Formula  Symmetry  System  Theory  Remark  Result  lab value
ordered W0.5Mo0.5O3  No. 123  at 7.5 GPa  vdW-DF2  -  density of states within about 0.2 eV of the Fermi level 0.110 states/eV per atom  -
ceria (CeO2)  Fm-3m  +1% biaxial strain in the (111) plane  PBEsol  without LO-TO splitting  highest zone-center phonon 430 cm-1  unstrained CeO2 (fluorite, Fm-3m): highest zone-centre phonon = 465 cm⁻¹
fcc Au  -  -  MACE-MPA-0 (machine-learned potential)  -  shear modulus (Hill average) 19.48 GPa; Young's modulus (Hill average) 55.75 GPa; elastic constant C11 150.9 GPa; elastic constant C12 127.2 GPa; elastic constant C44 27.16 GPa  shear modulus = 29 GPa, Young's modulus = 78 GPa (fcc), C11 = 186 GPa (single crystal, 298 K, adiabatic), C12 = 162.98 GPa (single crystal, 296.5 K), C44 = 41.95 GPa (fcc, single crystal, 300 K)
Sn2SbBr  No. 187  on the lattice of Sn2SbCl  PBEsol  doubtful: differences from other cells or methods may come from unequal k-meshes, smearings or other settings  bulk modulus 49 GPa  -
SrCaSn2O6  No. 225  -  HSE06@PBE  -  calculated smallest direct gap 3.331 eV  -
Ba2SrZr3O9  No. 123  -  SCAN  -  calculated band gap 3.7 eV  -
NiPb3P4  I-42m  -  RPBE  -  calculated band gap 0.0 eV  -
PbZnBiCl  No. 187  -2% biaxial strain in the (0001) plane  rev-vdW-DF2  -  strain normal to the (0001) plane 0.720 %  -
Hf2SSe2Te  No. 156  +3.38% shear strain between [11-20] and [0001]  r2SCAN+D3(BJ)  doubtful  density of states within about 0.2 eV of the Fermi level 0.117 states/eV per atom  -
ScAlO3  R-3c  -  MACE-MPA-0 (machine-learned potential)  -  lowest optical phonon at the zone centre (negative if imaginary) -224.8 cm⁻¹  -
K3MoF6  No. 225  at 10 GPa  LDA  -  magnetic moment 0.3 μB/atom  -
diamond (C)  -  -0.75% biaxial strain in the (111) plane  PBE  -  lowest optical phonon at the zone centre (negative if imaginary) 1295 cm⁻¹; mean electronic relative permittivity 5.836; long-wavelength refractive index (mean over directions) 2.416; birefringence (extraordinary less ordinary index) 0.021  unstrained C (diamond, Fd-3m): electronic permittivity = 5.7 (from n squared), refractive index = 2.419 (visible); unstrained C (graphite, P63/mmc): size of the birefringence = 0.5 (single crystal)
WGeSi  No. 107  -  PBE  -  lattice constant a 3.285 Å; lattice constant c 8.082 Å; density 10.83 g/cm³; mean distance to the nearest neighbour 2.648 Å; shortest distance from W to its first shell of neighbours 2.652 Å; longest distance from W to its first shell of neighbours 2.763 Å  -
KScPb2O6  No. 38  at 8 GPa  r2SCAN  -  volume 14 Å³/atom  -
CoPdSi2  No. 4  +1.6% biaxial strain in the (001) plane  PET-OMat-S (machine-learned potential)  -  energy relative to the unstrained cell 3.484 meV/atom; mean in-plane stress, positive in tension 2.788 GPa  -
Li5EuIn  Pnma  -  PBE+U  -  calculated gap between filled and empty bands at the mesh's k-points, which can be wider than the band gap (0 if under 0.1 eV) 0.00 eV  -
1T-GeSe2  No. 164  on the lattice of SnSe2  LDA  doubtful  density of states within about 0.2 eV of the Fermi level 0.368 states/eV per atom  -
α-PbO2-type SnO2  No. 60  -2% biaxial strain in the (010) plane  PBEsol  -  lowest optical phonon at the zone centre (negative if imaginary) 139.8 cm⁻¹; mean electronic relative permittivity 4.649; long-wavelength refractive index (mean over directions) 2.156  unstrained SnO2 (P42/mnm): electronic permittivity = 4.05 (average over crystal directions); unstrained SnO2 (rutile, P42/mnm): refractive index = 2.006
ordered In0.6Ga0.4P  No. 160  -4.5% biaxial strain in the (0001) plane, other dimensions held  LDA  -  electron effective mass 0.10 m_e  -
wurtzite-stannite Cu2ZnSnS4  -  -  PBE+D3  -  formation energy -0.5 eV/atom  Cu2ZnSnS4 (I-4): formation enthalpy = -468 kJ/mol (at 298 K, by reaction calorimetry from simple sulphides)
MoCr3O8  No. 65  -  r2SCAN  -  magnetic moment 0.7 μB/atom  -
WMo2S6  -  sheet, +1.2% biaxial strain in its plane  PBE  -  ionization potential 5.8 eV  -
Hf3SiO8  C2/m  -  PBE  doubtful  volume 12 Å³/atom  -
ordered Ge2.5Si0.5N4  No. 82  -  PBE  doubtful  hole mass (harmonic mean over directions) 1.460 m_e  -
MgZr2As3Cl  No. 123  -  AM05  -  formation energy -1.0 eV/atom  -
wurtzite GaAs  P63mc  -  r2SCAN  without LO-TO splitting  highest zone-center phonon 266 cm-1  GaAs (P63mc): highest zone-centre phonon = 267 cm⁻¹ (nanostructure, Raman scattering at room temperature)
NaYC2O6  No. 5  +0.8% uniaxial strain along [100]  PBE  -  longest distance from Na to its first shell of neighbours 2.625 Å; mean transverse strain -0.189 %  -
Mo4AlSe8  F-43m  started as Imm2  PBE  doubtful: the cell's symmetry or starting geometry may have kept it from a lower structure  density of states within about 0.4 eV of the Fermi level 0.376 states/eV per atom; spin polarisation near the Fermi level -26.39 %; largest spin moment on one atom 0.206 μB; energy relative to the F-43m structure 0.00 meV/atom  -
Tl3Al  P4/mmm  -  PBEsol  doubtful  mean Fermi velocity 8.419 10⁵ m/s  -
WMo3S4Te4  No. 6  +1.5% biaxial strain in the (001) plane, other dimensions held  r2SCAN+D3(BJ)  -  density of states within about 0.4 eV of the Fermi level 0.308 states/eV per atom; energy relative to the unstrained cell 6.308 meV/atom; mean in-plane stress, positive in tension 3.077 GPa  -
FeTeSe  No. 31  -1.5% uniaxial strain along [010]  PBE  -  lowest optical phonon at the zone centre (negative if imaginary) 122.4 cm⁻¹  -
InCr2FeO4F4  -  sheet  HSE06  not the ground state  magnetic moment 0.9 μB/atom  -